When rhombohedral ZnHgSSe (R3m) ([11$\bar{2}$0] axis strained by +2%, remaining dimensions unchanged) is calculated with DFT-PBEsol, the mean nearest-neighbour distance is 2.416 angstrom, the distance from zinc to the closest atom in its first coordination shell is 2.317 angstrom and the distance from zinc to the furthest atom in its first coordination sphere is 2.498 angstrom. When GaAl3Se6 (Cm) is calculated with DFT (LDA) (remark: doubtful: it includes the strain energy of another functional's geometry), the formation energy is -0.7 eV atom⁻¹. When tetragonal CdZn$_2$S$_2$Se (I$\bar{4}$m2) (uniaxial [100] strain of +2%) is calculated with DFT-PBEsol (remark: doubtful), the static relative permittivity is 10. We ran DFT-HSE06 on a 2D slab of Sn$_2$Ge$_2$P$_2$IBr (remark: doubtful) and found that its conduction band minimum below the vacuum level is 4.1 eV. When a sheet of AuBr (+6% uniaxial strain in its plane, at right angles to a shortest lattice vector) is calculated with DFT-PBEsol, the strain energy per atom is 3.955 meV/atom and the σ$_{2D}$ (uniaxial, tensile positive) is 0.522 N/m. We ran DFT-r2SCAN on monoclinic ScV$_4$Cu$_3$O$_{12}$ (C2/m) and found that its magnetic moment per atom is 0.0 μ_B/atom. We ran DFT-PBE on rhombohedral Li$_2$TaVO$_6$ (R$\bar{3}$) (cell parameters taken from Li$_2$TaNbO$_6$) and found that its calculated E$_{gap}$ is 1.2 eV. When SnO2 (P6222) is calculated with revPBE, the m$_e$* is 0.56 m_e. Experimentally, SnO2 (P42/mnm) has an electron mass of 0.3 m_e (density-of-states). When orthorhombic AlB$_2$N$_3$ (Cmc2$_1$) is calculated with HSE06@PBE, the calculated min. direct gap is 6.119 eV. When B2 KCl (Pm$\bar{3}$m) (cell parameters taken from TlCl) is calculated with B3PW91, the calculated min. direct gap is 6.781 eV. In the lab, unstrained KCl (rock-salt, Fm-3m) shows a band gap of 8.5 eV (approximate). We ran HSE06@PBE on monoclinic InGa$_3$N$_4$ (Cm) ((100) plane strained biaxially by -1%) and found that its calculated min. direct gap is 1.982 eV. Experiment gives InGa3N4 (alloy, P63mc) a band gap of 2.55 eV (film, 105 nm, 295 K, optical transmission). When MgCdZn2S4 (Pm) is calculated with DFT-PBEsol, the formation energy is -0.9 eV atom⁻¹.